Computed values

When C<sub>4</sub>H<sub>10</sub>N<sub>2</sub>O<sub>2</sub> in Pnma, No. 62 (under biaxial strain of -0.8% in the (100) plane) is calculated with HSE06+D3, the lattice constant a is 9.437 Å, the lattice constant b is 9.181 Å, the lattice constant c is 7.749 Å, the density is 1.169 g/cm³, the mean distance to the nearest neighbour is 1.110 Å and the shortest distance from O to its first shell of neighbours is 1.261 Å. When C4H10N2O2 (Pnma) is measured, a = 10.051, b = 9.213, c = 7.795 Å (293 K, diffraction, on the paper's own axes).
When Sr2Mg2ZnAu3Ga4 in Cm is calculated with DFT (r2SCAN), the lattice constant a is 16.79 Å, the lattice constant b is 4.434 Å, the lattice constant c is 7.691 Å, the density is 7.560 g/cm³, the mean distance to the nearest neighbour is 2.751 Å and the β of the conventional cell is 117.3 °.
When PdAu<sub>5</sub>Ni<sub>4</sub> in Cmmm, No. 65 is calculated with DFT (r2SCAN), the magnetic moment is 0.29 μB per atom.
When C<sub>6</sub>H<sub>5</sub>IN<sub>2</sub> in P-1, No. 2 is calculated with optB88-vdW, the calculated smallest direct gap is 1.222 eV.
When SbSe<sub>2</sub> in C2/m, No. 12 is calculated with rev-vdW-DF2, the volume is 28.4 Å³ per atom.
When TaAu<sub>6</sub>Ag in C2/m, No. 12 is calculated with SevenNet-l3i5 (machine-learned potential), the shear modulus (Hill average) is 16.48 GPa, the Young's modulus (Hill average) is 47.72 GPa, the Poisson's ratio (Hill average) is 0.448, the longitudinal speed of sound in a polycrystal is 3.186 km/s, the transverse speed of sound in a polycrystal is 0.982 km/s and the elastic Debye temperature is 127.4 K.
We ran r2SCAN+rVV10 on Ru2O2BrCl3 in C2 and found that its lattice constant a is 5.112 Å, its lattice constant b is 11.49 Å, its lattice constant c is 5.115 Å, its density is 4.649 g/cm³, its mean distance to the nearest neighbour is 2.127 Å and its β of the conventional cell is 91.19 °.
When LaNiRhSn<sub>2</sub> in P4/nmm, No. 129 is calculated with DFT (r2SCAN), the formation energy is -0.72 eV per atom.
We ran DFT (r2SCAN) on TaC in P-62m, No. 189 (under biaxial strain of -2% in the (10-10) plane) and found that its volume is 12.0 Å³ per atom. In the lab, unstrained TaC (Fm-3m) shows a volume of 11.04 Å³/atom (diffraction).
We ran PET-OMAD-S (machine-learned potential) on MgZrPt<sub>4</sub>Ga<sub>2</sub> in Amm2, No. 38 ((001) plane strained biaxially by +3%, remaining dimensions unchanged) and found that its energy relative to the unstrained cell is 29.84 meV/atom and its mean in-plane stress, positive in tension is 9.153 GPa.
We ran SevenNet-l3i5 (machine-learned potential) on Pd<sub>8</sub>CuNiIn<sub>6</sub> in I4/mmm, No. 139 and found that its volume is 17.0 Å³ per atom.
We ran DFT (PBEsol) on MnPd3Ni12 in P4/mmm and found that its magnetic moment is 0.75 μB per atom.
When LuAgS<sub>2</sub> in I4<sub>1</sub>md, No. 109 (under an applied pressure of 1.5 GPa) is calculated with DFT (PBEsol), the hole mass (harmonic mean over directions) is 0.510 m_e.
We ran DFT (r2SCAN) on Ni<sub>4</sub>In<sub>3</sub>Sn<sub>2</sub>Sb in P3m1, No. 156 (under biaxial strain of -1.2% in the (0001) plane) and found that its calculated band gap is 0.00 eV.
When PbSnS<sub>3</sub> in Pm-3m, No. 221 (under an applied pressure of 12 GPa) is calculated with DFT (r2SCAN), the bulk modulus is 120 GPa.
We ran SevenNet-0+D3(BJ) (machine-learned potential) on Cs<sub>2</sub>UO<sub>2</sub>Cl<sub>4</sub> in C2/m, No. 12 (under biaxial strain of +2.25% in the (001) plane) and found that its volume is 30.2 Å³ per atom. As measured, unstrained Cs2UO2Cl4 (C2/m) has a volume of 28.58 Å³/atom (100 K, diffraction).
When NbVRu<sub>3</sub>Pb<sub>2</sub> in R3m, No. 160 is calculated with DFT (r2SCAN) (remark: doubtful: the gap is so narrow that the bands may be crossed or inverted), the calculated band gap is 0.13 eV.
We ran PET-OMat-S (machine-learned potential) on a sheet of ZrTe2 and found that its mean in-plane Young's modulus of the sheet is 39.21 N/m.
When MoRh<sub>2</sub>Ga in I4/mmm, No. 139 is calculated with TASK, the density of states within about 0.2 eV of the Fermi level is 0.661 states/eV per atom and the mean Fermi velocity is 3.690 10⁵ m/s.
When V<sub>4</sub>PbC<sub>2</sub>As in P-6m2, No. 187 is calculated with DFT (r2SCAN), the volume is 12.9 Å³ per atom.
When GaBP<sub>2</sub> in P3m1, No. 156 is calculated with hybrid DFT (HSE06), the calculated band gap is 0.81 eV.
When MgCdCu<sub>3</sub>Al in P6<sub>3</sub>mc, No. 186 is calculated with hybrid DFT (HSE06), the formation energy is -0.20 eV per atom.
When AgAu<sub>2</sub>InSn<sub>2</sub> in P-4m2, No. 115 is calculated with DFT (LDA), the density of states within about 0.2 eV of the Fermi level is 0.333 states/eV per atom.
We ran DFT (r2SCAN) on PdPt4Ni3 in I4/mmm and found that its formation energy is -0.12 eV per atom.
When Li<sub>2</sub>CdSiS<sub>2</sub>Se<sub>2</sub> in Cc, No. 9 is calculated with DFT (PBEsol), the formation energy is -0.88 eV per atom.
We ran DFT (PBEsol) on VHg<sub>5</sub>Ag<sub>2</sub> in I4/mmm, No. 139 (remark: without LO-TO splitting) and found that its highest zone-center phonon is 139 cm⁻¹.
We ran SevenNet-l3i5 (machine-learned potential) on Ca2OF2 in P-3m1 and found that its volume is 14.0 Å³ per atom.
We ran DFT (r2SCAN) on Sc<sub>2</sub>HfZr<sub>3</sub>Zn<sub>6</sub> in I4mm, No. 107 and found that its calculated band gap is 0.00 eV.
When infinite-layer LaNiO<sub>2</sub> (uniaxial strain ε = +0.8% along [001]) is calculated with MACE-MPA-0 (machine-learned potential), the volume is 13.4 Å³ per atom.
When Hf<sub>3</sub>Co<sub>6</sub>B<sub>3</sub>Si<sub>2</sub>Ge in Fmm2, No. 42 (under biaxial strain of -2.25% in the (001) plane) is calculated with LDA+SOC, the volume is 11.0 Å³ per atom.
When CsMg<sub>2</sub>Be<sub>2</sub>As<sub>3</sub> in Pmmm, No. 47 is calculated with DFT (PBEsol), the hole mass (harmonic mean over directions) is 0.375 m_e.
We ran DFT (PBEsol) on Zr<sub>3</sub>NiGe<sub>2</sub>Si<sub>2</sub> in Pmm2, No. 25 and found that its density of states within about 0.2 eV of the Fermi level is 0.388 states/eV per atom.